Simulation summary

CaSnCl₄ (space group C2/m), same cell size and shape as CaSnBr₄; optB88-vdW; calculated smallest direct gap: 3.164 eV
NaHgPS₄ (space group I4̄); mTASK; calculated band gap: 3.5 eV
LuAs₂P (space group Pm); PET-OMat-S (machine-learned potential); shear modulus (Hill average): 47.56 GPa; Young's modulus (Hill average): 116.5 GPa; Poisson's ratio (Hill average): 0.225; longitudinal speed of sound in a polycrystal: 4.296 km/s; transverse speed of sound in a polycrystal: 2.559 km/s; elastic Debye temperature: 309.0 K
ScInN₂ (space group P4̄m2); rSCAN; volume: 15 Å³ per atom
PtSnTe₃S (space group P3m1), -1% strain applied along the [112̄0] axis; r2SCAN+D3(BJ); mean transverse strain: 0.484 %
Ni3CuAl2 (space group P4/mmm); DFT (PBEsol); lowest optical phonon at the zone centre (negative if imaginary): 148.5 cm⁻¹
ScZrAl (space group P4/nmm); DFT (r2SCAN); formation energy: -0.3 eV per atom
VCo₃Ga₂ (space group P4/mmm); DFT (PBEsol); formation energy: -0.3 eV per atom
YSc₂InN₄ (space group Cmmm), +0.5% (001) biaxial strain; hybrid DFT (HSE06); calculated band gap: 1.8 eV
Zn2Cd3In2S8 (space group F222); DFT (r2SCAN); volume: 24 Å³ per atom
CaMg₂P₂ (space group P3̄m1), -3.6% uniaxial deformation along [0001], cell otherwise fixed; PET-OMat-S (machine-learned potential); energy relative to the unstrained cell: 8.607 meV/atom; uniaxial stress, positive in tension: -3.536 GPa
Rb₂K₂BeAs₂ (space group R3̄m); DFT (PBEsol); volume: 36 Å³ per atom
MgZn₂O₃ (space group I4/mmm), P = 3 GPa; GW (G0W0 from r2SCAN); calculated band gap: 3.7 eV; vs lab value: MgZn2O3 (alloy, P63mc): band gap = 3.99 eV (film, optical transmission)
CaCu₂As₂ (space group I4/mmm); MS-B86bl; density of states within about 0.2 eV of the Fermi level: 0.355 states/eV per atom
HfTaTiSi₆ (space group P2); PET-OMAD-S (machine-learned potential); volume: 15 Å³ per atom
CaAg₂Sn (space group P4/mmm); DFT (r2SCAN) (remark: doubtful); mean Fermi velocity: 8.852 10⁵ m/s
Cu₂CaSiSe₄ (space group I4̄2m); hybrid DFT (HSE06) (remark: without LO-TO splitting); highest zone-center phonon: 424 cm⁻¹
LaAg₂Al₂ (space group I4/mmm), +2% strain applied along the [110] axis; DFT (r2SCAN); volume: 22 Å³ per atom
K₂Li₂TiSe₄ (space group C2/m); hybrid DFT (HSE06) (remark: without LO-TO splitting); highest zone-center phonon: 443 cm⁻¹
Ba4SiGeS4Se4 (space group Pm), +1.5% uniaxial strain along [010], other dimensions held; DFT (PBEsol); lowest optical phonon at the zone centre (negative if imaginary): 47.37 cm⁻¹; mean electronic relative permittivity: 5.567; long-wavelength refractive index (mean over directions): 2.359
CaCo₂Si₂ (space group I4/mmm); DFT (r2SCAN); lattice constant a: 3.866 Å; lattice constant c: 9.881 Å; density: 4.816 g/cm³; mean distance to the nearest neighbour: 2.406 Å; shortest distance from Si to its first shell of neighbours: 2.249 Å; longest distance from Si to its first shell of neighbours: 2.249 Å; vs lab value: a = 3.916, c = 9.918 Å (X-ray diffraction)
CsTlPb₂Cl₆ (space group R3); DFT (LDA) (remark: doubtful: it relaxed to a cell whose proportions differ from the given one's by over 8%); calculated smallest direct gap: 3.036 eV
TiSiC2 (space group Pmc21); DFT (PBEsol) (remark: doubtful: it relaxed to a cell whose proportions differ from the given one's by over 8%); calculated band gap: 0.0 eV
Rb2CaThS4 (space group P2/m); DFT (r2SCAN); formation energy: -2.1 eV per atom